According to r²SCAN, SnGe₂Si₅ in P-42m has a calculated largest E_g near the Fermi energy of 0.361 eV and a calculated gap between the highest occupied and lowest unoccupied levels of 0.361 eV.

At the r2SCAN+D4 level, a neutral native Cl interstitial in RbLiTeCl₆ in P312 (27-atom cell) shows a calculated largest E_g near the Fermi energy of 1.804 eV and a calculated gap between the highest occupied and lowest unoccupied levels of 1.319 eV.

According to HSE06, a substitutional Sb impurity at the P site (site 1 of 2) in MgP₂ in P4₃2₁2 (1 in 32) has a calculated largest E_g near the Fermi energy of 1.922 eV and a calculated gap between the highest occupied and lowest unoccupied levels of 1.922 eV.

According to TASK, NaHF2 in Pnnm has a calculated largest E_g near the Fermi energy of 11.37 eV and a calculated gap between the highest occupied and lowest unoccupied levels of 11.37 eV.

According to HSE06, a substitutional Ge impurity at the Sb site in Sr₄PSbI₂ in P2/m (1 in 4) has a calculated largest E_g near the Fermi energy of 0.963 eV, a calculated gap between the highest occupied and lowest unoccupied levels of 0.963 eV, a net magnetic moment of the simulation cell (spin only) of 1 Bohr magnetons and a largest on-site spin moment of 0.463 Bohr magnetons.

According to DD-PBE0, a neutral At vacancy in AlSeAt in C2/m (36-atom cell) has a calculated largest E_g near the Fermi energy of 2.070 eV, a calculated gap between the highest occupied and lowest unoccupied levels of 2.070 eV, a net magnetic moment of the simulation cell (spin only) of 1 Bohr magnetons and a largest on-site spin moment of 0.235 Bohr magnetons.

At the LAK level, a substitutional Ge impurity at the Si site in Li₂SiO₃ in Cmc2₁ (1 in 6) shows a calculated largest E_g near the Fermi energy of 5.767 eV and a calculated gap between the highest occupied and lowest unoccupied levels of 5.767 eV.

Measurements on undoped LiO (P63/mmc) find an optical gap of 3.0 eV (powder, 295 K, UV/Vis diffuse reflectance). At the PBEsol level, a neutral Li vacancy (site 1 of 2) in LiO in P-6m2 (48-atom cell) shows a calculated largest E_g near the Fermi energy of 1.856 eV and a calculated gap between the highest occupied and lowest unoccupied levels of 0.000 eV.

According to PBE0, a substitutional Sb impurity at the N site (3-fold site) in P₄N₆O in Pnnm (1 in 24) has a calculated largest E_g near the Fermi energy of 4.913 eV and a calculated gap between the highest occupied and lowest unoccupied levels of 4.913 eV.

At the PBEsol0 level, Pd2AgS3 in P-3m1 shows a calculated largest E_g near the Fermi energy of 1.042 eV and a calculated gap between the highest occupied and lowest unoccupied levels of 1.042 eV.

According to r²SCAN, a neutral P monovacancy (next to 4 Al) in InAl₅P₆ in C222 (24-atom cell) has a calculated largest E_g near the Fermi energy of 0.680 eV and a calculated gap between the highest occupied and lowest unoccupied levels of 0.000 eV.

At the r²SCAN level, a substitutional Rb impurity at the Cs site in CsHO in Pnma (1 in 16) shows a calculated largest E_g near the Fermi energy of 4.524 eV and a calculated gap between the highest occupied and lowest unoccupied levels of 4.524 eV.

At the HSE06 level, K2Cu3Se4O12 in P-1 (remark: doubtful) shows a calculated largest E_g near the Fermi energy of 3.264 eV.

At the r²SCAN level, a substitutional Ge impurity at the In site (site 1 of 2) in In₂GaAl₅N₈ in Cm (1 in 4) shows a calculated largest E_g near the Fermi energy of 2.398 eV and a calculated gap between the highest occupied and lowest unoccupied levels of 0.000 eV.

As measured, undoped Mg3V2O8 (Cmce) has an optical gap of 3.85 eV (fundamental absorption boundary, optical absorption). According to DD-RSH-CAM, a substitutional W impurity at the Mg site (site 1 of 2) in Mg₃V₂O₈ in Cmce (1 in 6) has a calculated largest E_g near the Fermi energy of 1.514 eV, a calculated gap between the highest occupied and lowest unoccupied levels of 1.013 eV and a net magnetic moment of the simulation cell (spin only) of 4 Bohr magnetons.

At the HSE03 level, a neutral Sn monovacancy in a sheet of LiSnBr₃ (20-atom cell) (remark: doubtful) shows a calculated largest E_g near the Fermi energy of 1.651 eV.

According to r2SCAN+SOC, a substitutional Fe impurity at the Se site (site 1 of 2) in β-SeO₂ in Pmc2₁ (25% Fe) has a calculated largest E_g near the Fermi energy of 0.600 eV and a calculated gap between the highest occupied and lowest unoccupied levels of 0.600 eV.

According to DD-RSH-CAM, a neutral native P interstitial in CsTaP₂O₈ in C2/m (48-atom cell) (remark: doubtful) has a calculated largest E_g near the Fermi energy of 3.960 eV.

At the r2SCAN+rVV10 level, Pt substituting for Au (site 1 of 3) in ScAu3O6 in P-1 (1 in 9) shows a calculated largest E_g near the Fermi energy of 0.542 eV and a calculated gap between the highest occupied and lowest unoccupied levels of 0.329 eV.

According to HSE06, a substitutional As impurity at the S site in CuAlSSe in Cc (1 in 10) has a calculated largest E_g near the Fermi energy of 2.267 eV and a calculated gap between the highest occupied and lowest unoccupied levels of 0.000 eV.

According to TM, stannite Cu₂HgSiTe₄ in I-42m has a calculated largest E_g near the Fermi energy of 0.207 eV and a calculated gap between the highest occupied and lowest unoccupied levels of 0.207 eV.

According to DD-PBE0, a neutral Zn-on-Al antisite in Zn2InAl3O8 in R-3m (28-atom cell) has a calculated largest E_g near the Fermi energy of 3.644 eV, a calculated gap between the highest occupied and lowest unoccupied levels of 0.062 eV, a net magnetic moment of the simulation cell (spin only) of 1 Bohr magnetons and a largest on-site spin moment of 0.208 Bohr magnetons.

At the HSE06 level, PbCd₃Se₂Te₂ in Pm shows a calculated largest E_g near the Fermi energy of 1.655 eV and a calculated gap between the highest occupied and lowest unoccupied levels of 1.655 eV.

As measured, ZrS3 (P21/m) has an optical gap of 2.17 eV (monoclinic, single crystal, optical transmission). At the MS-PBEl level, ZrS₃ in P2₁/m shows a calculated largest E_g near the Fermi energy of 1.415 eV and a calculated gap between the highest occupied and lowest unoccupied levels of 1.415 eV.